Within DFT-r2SCAN, Cd substituting for Zr (15-fold site) in Mn5Si3-type Zr5Si3 (space group P63/mcm) (1 in 20) is found to have an average DOS within approximately ±0.4 eV of the Fermi level of 0.497 states/eV per atom. HZn₂BO₄ (space group P2₁) was studied in DFT-PBEsol, where its bulk elastic modulus equals 30 GPa. Cd substituting for Ca in CaAl4 (space group I4/mmm) (1 in 9) was studied in r2SCAN+SOC, where its substitution energy E_sub equals 2.31 eV. Within optB88-vdW, a neutral O monovacancy (V_O) in SnZrO₃ (space group R3̄) (40-atom host supercell, chemical potentials taken from the elemental phases) (remark: doubtful: it includes the strain energy of another functional's geometry) is found to have a ΔEf of 5.68 eV. Within DFT-r2SCAN, a substitutional Rb impurity at the Ba site (Rb_Ba) in Ba₂NiOsO₆ (space group Fm3̄m) (sublattice concentration 1/8) is found to have a lattice constant a of 8.026 Å, a mean distance between the dopant and its 12 nearest neighbours of 2.879 Å and a ΔV_atom/V_atom of -0.348 %. Neutral Te on the Se site (Te_Se) (next to 3 Sb) in a sheet of BiSbTe₂Se (20-site supercell) was studied in PBE0@PBE (remark: doubtful), where its EA equals 4.03 eV. A neutral Ge vacancy (4-fold site) in SmNi3Ge3 (space group I4/mmm) (28-atom cell, from the pure elements) was studied in DFT-PBEsol, where its ΔEf equals 2.23 eV. A substitutional Sb impurity at the Sn site (Sb_Sn) in CaLaAuSn (space group F4̄3m) (sublattice concentration 1/8) was studied in DFT (LDA) (remark: doubtful), where its M_tot per cell equals 0.004 μB and its maximum local spin moment equals 0.000 μB. Within DFT-r2SCAN, PtPd₃Ni₄ (100) (space group I4/mmm) (5.7-Å-thick slab) is found to have a magnetic moment per atom of 0.72 μB/atom. Within DFT-r2SCAN, a substitutional vanadium impurity at the Nb site (site 1 of 2) in Hf₄Nb₂TiC₇ (space group Imm2) (sublattice concentration 1/4) is found to have an average DOS within approximately ±0.4 eV of the Fermi level of 0.252 states/eV per atom. Within DFT-HSE06, a substitutional Sc impurity at the Sr site (Sc_Sr) in SrMgSi (space group Pnma) (sublattice concentration 1/16) is found to have a maximum local spin moment of 0.143 μB. Within N12, neutral In on the P site (In_P) (site 5 of 5) in In₂Al₃P₅ (space group Cm) (30-atom host supercell, chemical potentials taken from the elemental phases) (remark: doubtful: it includes the strain energy of another functional's geometry) is found to have a ΔEf of 4.09 eV. Within DFT-PBEsol, the (010) surface of PbSnS2 (space group C2/m) (8.2 Å film) is found to have an IP of 4.68 eV. Within PET-OMat-S (machine-learned potential), a substitutional Cd impurity at the Al site (Cd_Al) (site 2 of 7) in MoAl₄ (space group P1) (sublattice concentration 1/24) is found to have a substitution energy E_sub of 1.44 eV. Within DFT-r2SCAN, Pb substituting for Au in NbAu2 (space group P6/mmm) (1 in 18) is found to have a lattice constant a of 4.675 Å, a c lattice constant of 2.781 Å, a mean distance between the dopant and its 11 nearest neighbours of 2.958 Å and a ΔV_atom/V_atom of 1.952 %. The (100) surface of CsRbBi2S4 (space group C2) (11.8 Å film) was studied in DFT-r2SCAN, where its mean nearest-neighbour (NN) spacing equals 2.734 Å, its slab thickness d between the centres of the outermost atoms equals 10.70 Å and its shortest nearest-neighbor distance equals 2.526 Å. Within DFT-r2SCAN, a neutral Ir monovacancy (V_Ir) (site 1 of 3) in Sr₂Ir₄AlGe₃ (space group P4̄m2) (30-site supercell) is found to have a mean outward relaxation of the nearest neighbours around the defect of -0.078 Å and a maximum host-atom displacement Δr_max of 0.100 Å. Within DFT-HSE06, neutral S on the Mn site (S_Mn) in Mn₂SCl₂ (space group C2/m) (30-site supercell) is found to have a computed largest gap near EF of 1.770 eV, a computed occupied-unoccupied gap of 0.515 eV, a M_tot per cell of 5 μB and a maximum local spin moment of 4.516 μB. Within DFT-r2SCAN, neutral Hg on the Te site (Hg_Te) (site 5 of 6) in Mg₃Cd₂HgTe₆ (space group Cm) (36-site supercell) is found to have a mean outward relaxation of the nearest neighbours around the defect of 0.136 Å and a maximum host-atom displacement Δr_max of 1.757 Å. Within DFT-HSE06, a substitutional Au impurity at the Zn site (Au_Zn) (site 2 of 2) in beta-zinc diphosphide (sublattice concentration 1/16) is found to have a computed largest gap near EF of 1.291 eV and a computed occupied-unoccupied gap of 0.000 eV. In experiments on undoped ZnP2 (beta, monoclinic, P21/c), the band gap is 1.6 eV (exciton optical spectroscopy). TaCuZn₂ (space group P4mm) was studied in DFT-HSE06, where its average DOS within approximately ±0.2 eV of the Fermi level equals 0.330 states/eV per atom and its mean Fermi velocity ⟨vF⟩ equals 7.887 10⁵ m/s. Ti₂Te (space group I4/mmm) was studied in DFT-r2SCAN, where its lattice constant a equals 3.534 Å and its c lattice constant equals 8.763 Å. Within DFT-PBEsol, a substitutional Cu impurity at the Mn site (Cu_Mn) in L21 MnCo₂Al (sublattice concentration 1/8) is found to have a lattice constant a of 5.627 Å, a mean distance between the dopant and its 8 nearest neighbours of 2.439 Å and a ΔV_atom/V_atom of 0.137 %. Within DFT-r2SCAN, the (100) surface plane of AmOCl (americium(III) oxychloride) (space group P4/nmm) (7.9-Å-thick slab) is found to have an EA of 4.10 eV. RuCuAl₃ (110) (space group I4mm) (6.6-Å-thick slab) was studied in DFT-PBEsol, where its surface energy σ equals 1.44 J/m². A substitutional Ru impurity at the Ir site (Ru_Ir) (11-fold site) in Mg₂Ta₂Ir₃ (space group R3̄m) (sublattice concentration 1/12) was studied in DFT-HSE06, where its average DOS within approximately ±0.4 eV of the Fermi level equals 0.287 states/eV per atom. LaAuO₃ (100) (space group P2₁/m) (7.6-Å-thick slab) was studied in DFT-PBEsol, where its IP equals 4.22 eV. Within DFT-PBEsol, a substitutional Sb impurity at the P site (Sb_P) in BaGaP₂O₈ (space group P3̄) (sublattice concentration 1/6) is found to have an average DOS within approximately ±0.4 eV of the Fermi level of 0.695 states/eV per atom. A neutral P monovacancy (V_P) (site 3 of 5) in InGaAl₃P₅ (space group Cm) (30-site supercell) was studied in DFT-PBEsol (remark: doubtful: the moment doesn't fit the electron count, so bands are partly filled on this k-mesh), where its M_tot per cell equals 0.875 μB and its maximum local spin moment equals 0.052 μB. Within DFT-r2SCAN, Rh substituting for Co in Mn2CoAl (space group F-43m) (1 in 8) is found to have a computed occupied-unoccupied gap of 0.000 eV. Sr₂IrZn (112̄0) (space group R3m) (6.5-Å-thick slab) was studied in DFT-r2SCAN, where its average DOS within approximately ±0.2 eV of the Fermi level equals 0.682 states/eV per atom. Within DFT-PBEsol, La₃In₂Ga (space group P3̄m1) is found to have an average DOS within approximately ±0.2 eV of the Fermi level of 0.607 states/eV per atom, a modulus of rigidity (Hill average) of 23.08 GPa, a Young's modulus (Voigt–Reuss–Hill average) of 60.76 GPa, an elastic tensor component C11 of 96.36 GPa, an elastic tensor component C12 of 39.77 GPa and an elastic tensor component C13 of 27.85 GPa.